Q: What does DFT (PBE) give for IrPd2NiGe2 (space group P-4m2)?
A: The density of states within about 0.4 eV of the Fermi energy is 0.398 states/eV per atom.

Q: What does DFT (PBEsol) give for ordered AlP$_{0.25}$As$_{0.5}$Sb$_{0.25}$ (space group R3m, #160)?
A: The bulk modulus B is 69 GPa.

Q: What does GFN1-xTB (tight binding) give for ordered CuBr$_{0.25}$Cl$_{0.75}$ (space group P$\bar{4}$3m, #215)?
A: The polycrystalline longitudinal sound velocity is 4.176 km/s, the speed of sound (shear waves, polycrystal) is 1.711 km/s and the θ$_{D}$ from elastic constants is 206.8 K.

Task: estimate the DFT (PBEsol) result for Pt$_{3}$Se$_{4}$Te$_{2}$ (space group C2/m, #12).
Answer: density of states within about 0.2 eV of the Fermi energy 0.287 states/eV per atom

Q: What does PBE+D3(BJ) give for an ultrathin sheet of rhombohedral WS$_{2}$ (2L)?
A: The nearest-neighbor distance averaged over all atoms is 2.409 Å, the out-of-plane distance between the outermost atoms is 9.219 Å and the mean interlayer distance is 6.068 Å.

Task: estimate the PBE+D3(BJ) result for a sheet of RhAsI (space group P3m1) (2 layers) (remark: doubtful).
Answer: workfunction 4.54 eV

Q: What does DFT (PBE) give for a (100)-oriented LuNi$_{2}$Ge$_{2}$ surface (space group I4/mmm, #139) (slab thickness = 4.0 Å)?
A: The nearest-neighbor distance averaged over all atoms is 2.392 Å, the slab thickness d between the centres of the outermost atoms is 2.801 Å and the minimum interatomic distance is 2.325 Å.

Q: What does DFT (PBEsol) give for a (11$\bar{2}$0)-oriented ordered Mg$_{0.5}$Cd$_{0.5}$S surface (space group P3m1, #156) (slab thickness = 8.2 Å)?
A: The specific surface energy is 0.48 J/m^2.

Q: What does DFT (PBE) give for Au$_{3}$CuBi$_{2}$In$_{2}$Sn (space group P3m1, #156) (remark: doubtful: the cell and its end members may not have kept one structure)?
A: The ΔH$_{mix}$ relative to Au$_{3}$Bi$_{3}$In$_{2}$Sn (P3m1) and Au$_{3}$Cu$_{3}$In$_{2}$Sn (P3m1) is 8.845 meV atom⁻¹.

Q: What does DFT (PBE) give for NaLiSe (space group F-43m)?
A: The total (electronic + ionic) dielectric constant is 8.6.

Task: estimate the DFT-LDA result for Cr$_\text{Mo}$ (next to 6 Se) in ordered MoS$_{0.5}$Se$_{1.5}$ (space group P3m1, #156) (Cr doping level: 12.5%) (remark: doubtful).
Answer: calculated largest gap near E$_{F}$ 0.692 eV and calculated electronic gap between occupied and empty levels 0.692 eV

Q: What does DFT (PBE) give for ordered Mo$_{0.5}$W$_{0.5}$O$_{2}$ (space group Pc, #7)?
A: The calculated electronic band gap is 0.00 eV.

Q: What does DFT (PBEsol) give for ordered SnSe$_{0.75}$S$_{0.25}$ (space group Pm$\bar{3}$m, #221)?
A: The maximum zone-centre vibrational frequency of the computational cell is 96.19 cm-1.

Task: estimate the PET-OMat-S (machine-learned potential) result for P substituting for Se (next to 3 W) in TaWS3Se (space group P3m1) (1 in 6) (remark: doubtful: it includes the strain energy of another functional's geometry).
Answer: ΔE$_{sub}$ 0.93 eV

Q: What does DFT-LDA give for Ge$_\text{Sn}$ (site 2 of 2) in Ag$_{5}$NiSn$_{2}$ (space group Pmm2, #25) (Ge doping level: 25%)?
A: The density of states within about 0.4 eV of the Fermi energy is 0.320 states/eV per atom.

Q: What does DFT (r2SCAN) give for Ga substituting for Pb in Ag5Pb2O6 (space group P-31m) (1 in 4)?
A: The a-axis length is 5.812 Å, the lattice constant c is 6.410 Å, the mean distance between the dopant and its 6 nearest neighbours is 2.034 Å and the relative change in volume per atom is -5.353 %.

Q: What does PET-OMAD-S (machine-learned potential) give for MnP-type VAs (space group Pnma, #62)?
A: The V/N is 14.7 Å^3/atom.

Task: estimate the DFT (PBE) result for neutral Va$_\text{Si}$ in 2H-SiC (space group P6$_{3}$mc, #186) (36-atom simulation cell) (remark: doubtful).
Answer: total magnetization of the cell 0.223 μB and max. atomic spin moment m$_{s}$ 0.280 μB

Measurements on bulk InGaS3 (P61) find a band gap of 2.73 eV (imaging spectroscopic ellipsometry).
Task: estimate the HSE06@PBE result for the (11-20) surface of InGaS3 (space group R3c) (6.4 Å film).
Answer: calculated electronic band gap 2.13 eV

Q: What does DFT (r2SCAN) give for Hf$_\text{Lu}$ in LuInTa$_{2}$O$_{8}$ (space group P2, #3) (on 1 of 4 sublattice sites)?
A: The a-axis length is 4.916 Å, the unit-cell edge length b is 5.760 Å, the lattice constant c is 5.192 Å, the mean distance between the dopant and its 6 nearest neighbours is 2.106 Å and the relative change in volume per atom is -0.257 %.

Q: What does DFT-LDA give for Ta2CN (space group P3m1) (under -3% of biaxial strain in the (0001) plane)?
A: The density of states within about 0.4 eV of the Fermi energy is 0.526 states/eV per atom.

Task: estimate the HSE06@PBE result for an ultrathin sheet of ordered InSe$_{0.5}$S$_{0.5}$ (space group R3m, #160) (4L) (remark: doubtful).
Answer: electron affinity 4.99 eV

Task: estimate the DFT (PBE) result for Ga$_{2}$AlPAs$_{2}$ (space group I$\bar{4}$m2, #119).
Answer: calculated electronic band gap 1.39 eV

Q: What does DFT (PBE) give for NaSr$_{2}$LaTi$_{4}$O$_{12}$ (space group P$\bar{4}$2m, #111)?
A: The calculated largest gap near E$_{F}$ is 1.872 eV and the calculated electronic gap between occupied and empty levels is 1.872 eV.